Simulation summary

compound  space group  system  method  remark  result  lab value
K1 N3  R-3m  shear strain of +6.75% between the [1-100] and [11-20] directions  DFT (r2SCAN)  without LO-TO splitting  top optical phonon 2146 cm⁻¹  unstrained K1 N3 (I4/mcm): highest zone-centre phonon = 2002 cm⁻¹ (infrared)
MnFe2Si  Fm-3m  -0.75% uniaxial strain along [001]  DFT (PBEsol)  -  density 7.693 g/cm³; mean distance to the nearest neighbour 2.390 Å; shortest distance from Si to its first shell of neighbours 2.390 Å; longest distance from Si to its first shell of neighbours 2.390 Å; mean transverse strain 0.361 %  -
Ag1 Au4 Zr1  F-43m  -  hybrid DFT (HSE06)  without LO-TO splitting  top optical phonon 247 cm⁻¹  -
Ag2 Hg2 P2 S5 Se3  P1  -  rMS-RPBEl  -  mean electron mass 0.26 electron masses  -
hexagonal-diamond Ge  P6_3/mmc  +1.2% biaxial strain parallel to (11-20)  DFT (PBEsol)  -  energy relative to the unstrained cell 3.111 meV/atom; mean in-plane stress, positive in tension 1.838 GPa  -
Cd1 Cu2 Pb1 S2 Se2  C2  -  r2SCAN+rVV10+SOC  -  density of states within about 0.2 eV of the Fermi level 0.179 states/eV per atom  -
Co4 Fe1 Ti3  Im-3m  -  DFT (PBEsol)  -  density of states within about 0.2 eV of the Fermi level 1.516 states/eV per atom; spin polarisation near the Fermi level -40.85 %; shear modulus (Hill average) 20.33 GPa; Young's modulus (Hill average) 58.82 GPa; elastic constant C11 188.0 GPa; elastic constant C12 182.1 GPa  -
F1 In1 Mo1 O4  C2/m  uniaxially strained by -1.5% along [001]  DFT (PBEsol)  -  volume 17.4 Å³ per atom  -
Ag2CuSbTe4  I-42m  -1% uniaxial strain along [100]  DFT (r2SCAN)  -  lattice constant c 12.96 Å; density 6.052 g/cm³; mean distance to the nearest neighbour 2.654 Å; shortest distance from Cu to its first shell of neighbours 2.575 Å; longest distance from Cu to its first shell of neighbours 2.575 Å; mean transverse strain 0.414 %  -
D022 TaAl3  I4/mmm  +2% biaxial strain in the (001) plane  DFT (PBEsol)  without LO-TO splitting  top optical phonon 332 cm⁻¹  -
O2 Si1  C2  uniaxially strained by +1.5% along [100]  PBE0  -  calculated band gap 8.29 eV  unstrained O2 Si1 (quartz, P3121): band gap = 9.0 eV (approximate)
Cr2 Mn1 Ta1  F-43m  +1.2% biaxial strain parallel to (111)  hybrid DFT (HSE06)  -  calculated band gap 0.00 eV  -
Ir4Cu  I4/m  -  DFT (LDA)  -  volume 13.4 Å³ per atom  -
Al1 Ga3 P2 Sb2  Pmm2  -  optPBE-vdW  -  shear modulus (Hill average) 35.70 GPa; Young's modulus (Hill average) 88.44 GPa; Poisson's ratio (Hill average) 0.239; Vickers hardness (empirical estimate) 5.391 GPa; longitudinal speed of sound in a polycrystal 4.851 km/s; transverse speed of sound in a polycrystal 2.842 km/s  -
η-AuSn4  Ccce  -  BEEF-vdW  -  volume 27.3 Å³ per atom  AuSn4 (Aea2): volume = 24.84 Å³/atom (diffraction)
ε-TaN  P-62m  -  DFT (r2SCAN)  -  volume 11.4 Å³ per atom  volume = 11.34 Å³/atom (diffraction)
TlNbO4  Pnc2  -  DFT (r2SCAN)  without LO-TO splitting  top optical phonon 823 cm⁻¹  -
LiScSSe  Cc  -  DFT (PBEsol)  -  mean electron mass 1.07 electron masses  -
La1 O6 Sc3  R-3  cell parameters taken from YSc3O6  PBEsol0+SOC  -  calculated band gap 6.48 eV  -
ordered ZnS0.5Te0.5  P3m1  -  r2SCAN+D3(BJ)-ATM+SOC  -  volume 23.6 Å³ per atom  -
F1 La1 O3 Se1  P-1  -  DFT (PBEsol)  -  volume 19.1 Å³ per atom  -
ordered Ge0.25Si0.75  P-4m2  -  PBEsol on HSE06 bands + spin-orbit coupling  doubtful  hole mobility at 300 K (in the basal plane) 983.8 cm²/(V s); hole mobility at 300 K (along c) 983.4 cm²/(V s); hole mobility at 300 K (along the stress) 983.8 cm²/(V s); hole mobility at 300 K (across the stress, on average) 983.6 cm²/(V s)  -
N6 Ti2 W3 Zr1  P4/mmm  -  DFT (PBEsol)  -  density of states within about 0.4 eV of the Fermi level 0.529 states/eV per atom  -
Ag1 Cu2 Mg1  P4/mmm  -  SCAN  -  energy of formation -0.05 eV per atom  -
Al2 B1 Ga2 Sb5  R3m  -  PET-OMat-S (machine-learned potential)  -  energy of formation 0.07 eV per atom  -
Ga4AlP2N2Sb  Imm2  -  DFT (LDA)  doubtful: it includes the strain energy of another functional's geometry  energy of mixing from Ga4AlP4Sb and Ga4AlN4Sb in the Imm2 structure 61.49 meV/atom  -
Be1 Cd1 Te4 Zn2  Cm  -  PET-MAD-S 1.6 (machine-learned potential)  -  volume 28.5 Å³ per atom  -
ordered SnS1.5Se0.5  P-1  +1.6% biaxial strain parallel to (100)  HSE06+D3(BJ)  -  calculated smallest direct gap 1.433 eV; energy relative to the unstrained cell 5.651 meV/atom; mean in-plane stress, positive in tension 2.418 GPa  -
Mo1 Nb7 Ta4  I4/mmm  -  DFT (PBEsol)  -  volume 17.3 Å³ per atom  -
Ga1 Pt1 V1  P6_3/mmc  -  PBEsol+DMFT  not the ground state  calculated band gap 0.00 eV  -
In2Si2S3O3  P1  +2% uniaxial strain along [001], other dimensions held  hybrid DFT (HSE06)  -  calculated band gap 2.69 eV  -
ordered MgS0.5Te0.5  I-42d  under 2 GPa pressure  vdW-DF3-opt2  -  volume 26.6 Å³ per atom  -